DFT results

Compound  Space group  System  Method  Remark  Result  experiment
TiS2  P-3m1  +1.2% biaxial strain in the (0001) plane  PBE+D3(BJ)  -  length of lattice vector a 3.396 angstrom; cell length c 5.487 angstrom; volumetric mass density 3.393 g/cm³; average nearest-neighbor distance 2.417 angstrom; smallest first-neighbour distance of sulfur 2.417 angstrom; longest S bond length in the first coordination shell 2.417 angstrom  unstrained TiS2 (CdI2 type, P-3m1): a = 3.408, c = 5.701 Å; unstrained TiS2 (P-3m1): density 3.22 g/cm³ (approximate)
intermetallic NiFe  Pm-3m  -  DFT (PBE)  -  magnetization M 1.74 μB per atom  NiFe (alloy, Fm-3m): saturation moment per atom 1.64 μB (magnetic induction)
TaWMo2Se8  Pmm2  +2% biaxial strain in the (010) plane  PBE+D3(BJ)  -  energy relative to the unstrained structure 10.30 meV/atom; average of the two in-plane principal stresses (tension taken as positive) 4.055 GPa  -
Rb4PBr  P-6m2  -  RPBE  doubtful: it includes the strain energy of another functional's geometry  E_form -0.54 eV per atom  -